BLYP run on orthorhombic NbTi3O8 [Cmmm], neutral H interstitial, 24-atom host supercell, chemical potentials taken from the elemental phases (remark: doubtful: it includes the strain energy of another functional's geometry) finished: formation energy = 1.0 eV
PBE+D3(BJ) run on orthorhombic W2S3Se [Pmn21] finished: cell volume per atom = 18 Å^3/atom
GGA-PBE run on Zn4SO3 [P-43m] finished: cell volume per atom = 14 Å^3/atom
GFN1-xTB (tight binding) run on monoclinic SnSi6Ge7 [C2], B at the Si position (site 3 of 3), doped with 8.33% boron finished: theoretical widest gap in the density of states around EF = 0.342 eV, theoretical highest occupied to lowest unoccupied eigenvalue gap = 0.000 eV
Stillinger-Weber (force field) run on tetragonal Hg4ZnTe5 [I-4m2] finished: bulk modulus B0 = 44 GPa
GGA-PBE run on Cu2TlTe2 [I4/mmm], Ni substituting for Cu, 10% Ni finished: DOS near EF (about ±0.4 eV) = 0.369 states/eV per atom
MS2 run on Zr3Se2S4, sheet finished: theoretical band gap = 1.3 eV
SCAN run on cubic LaOF [F-43m] (remark: doubtful: it includes the strain energy of another functional's geometry) finished: formation energy = -4.2 eV per atom; vs experiment: LaOF (R-3m): formation enthalpy -1211 kJ/mol, or -4.184 eV/atom (powder, 298 K, oxide melt drop solution calorimetry)
r²SCAN run on MoSeTe, neutral Te-on-Se antisite (site 1 of 2) in a sheet, 36-atom cell finished: thickness between the outermost atoms = 3.935 Å, mean outward displacement of first-shell atoms from the defect site = 0.025 Å, greatest distance moved by any host atom = 0.070 Å
PBE+D4 run on rhombohedral BiSbTe3 [R-3m] finished: theoretical highest occupied to lowest unoccupied eigenvalue gap = 0.085 eV
SevenNet-0 (machine-learned potential) run on trigonal YSc2N3 [P-3m1], Ge at the N position (next to 3 Sc and 3 Y), substituted fraction x = 1/12 finished: substitution energy E_sub = 5.6 eV
GGA-PBEsol run on orthorhombic GeSiO4 [Pmn21] finished: orientationally averaged effective hole mass (harmonic average) = 1.263 mₑ, highest Gamma-point phonon wavenumber of the calculated cell = 894.2 1/cm
GGA-PBEsol run on monoclinic Mg2ZnAl2Si3N8 [Pm] finished: orientationally averaged effective hole mass (harmonic average) = 0.975 mₑ, formation energy referenced to the Pm phases of Zn3Al2Si3N8 and Mg3Al2Si3N8 = -1.187 meV atom⁻¹
GGA-PBEsol run on B27-TiB, (010) slab, film 6.1 angstroms in thickness finished: DOS near EF (about ±0.2 eV) = 0.671 states/eV per atom
DFT-LDA run on orthorhombic MnNiF4 [Cmmm], Ga at the Ni position, substituted fraction x = 1/4 finished: total magnetization of the cell = 15 μ_B, largest single-site spin moment (m_max) = 4.535 μ_B
GGA-PBEsol run on W2Ni [I4/mmm], (100) surface, 8.0 Å film finished: E_vac − EF = 4.3 eV
PET-OMat-S (machine-learned potential) run on rhombohedral AlGaS3 [R3c] finished: elastic stiffness c44 = 27.98 GPa, highest Gamma-point phonon wavenumber of the calculated cell = 369.4 1/cm, polycrystalline Poisson's ratio ν (Hill average) = 0.315, polycrystalline longitudinal sound velocity = 6.281 km/s, transverse wave speed cT in a polycrystalline solid = 3.264 km/s, Debye temperature (elastic) = 414.1 K
r²SCAN run on HfZrTiN3 [Imm2], (010) surface, 8.9 Å film finished: mean NN distance = 2.135 Å, vertical distance between the film's topmost and bottommost nuclei = 6.820 Å, minimum nearest-neighbour distance = 2.041 Å
GGA-PBE run on hexagonal Mn3Sn [P63/mmc], (0001) slab, film 4.2 angstroms in thickness finished: total magnetic moment per atom = 2.1 Bohr magnetons per atom
r²SCAN run on tetragonal BaFe2S4 [I4/m], (100) slab, film 3.6 angstroms in thickness (remark: doubtful) finished: E_vac − EF = 4.4 eV
GGA-PBE run on orthorhombic HfVSi4 [Amm2], (010) slab, film 5.3 angstroms in thickness finished: mean NN distance = 2.496 Å, vertical distance between the film's topmost and bottommost nuclei = 3.975 Å, minimum nearest-neighbour distance = 2.379 Å
vdW-DF-C09 run on GeSb2Se2Te2 [R3m], sheet, 1 layer (remark: doubtful) finished: electron affinity (EA) = 4.9 eV
GGA-PBE run on marcasite LiO2 [Pnnm], (001) surface, 5.3 Å film finished: E_vac − E_VBM = 4.6 eV
r²SCAN run on Fe3Co, film, in (010) orientation,, thickness ≈ 8 Å, indexed as {110} in the underlying cubic cell, Pd substituted for the outermost Co finished: DOS near EF (about ±0.2 eV) = 0.718 states/eV per atom, spin polarization near EF = -65.07 %, largest single-site spin moment (m_max) = 3.065 μ_B
RPBE+D3 run on triclinic NaLiH8N6C6O8 [P1] (remark: doubtful: it includes the strain energy of another functional's geometry) finished: formation energy = -0.8 eV per atom
AM05 run on LaS [Immm] finished: DOS near EF (about ±0.4 eV) = 0.534 states/eV per atom
GGA-PBE run on PbSe, film, in (110) orientation,, thickness ~15 Å, Cd replacing the outermost Pb atoms finished: electron affinity (EA) = 4.6 eV
GGA-PBE run on rutile-type IrO2, N at the O position, substituted fraction x = 1/16 finished: substitution energy E_sub = 1.8 eV
GGA-PBEsol run on cubic Ti2C [Fd-3m], (001) slab, film 8.5 angstroms in thickness finished: specific surface energy = 2.1 J/m²
DFT-LDA run on MnP-type NiSi, (100) slab, film 10.3 angstroms in thickness finished: DOS near EF (about ±0.2 eV) = 0.415 states/eV per atom
DFT-LDA run on hexagonal GaS [P-6m2] finished: orientationally averaged effective hole mass (harmonic average) = 0.369 mₑ
GGA-PBEsol run on SrCd2PSb [P3m1], neutral Sr vacancy, 30-atom cell finished: DOS near EF (about ±0.4 eV) = 0.213 states/eV per atom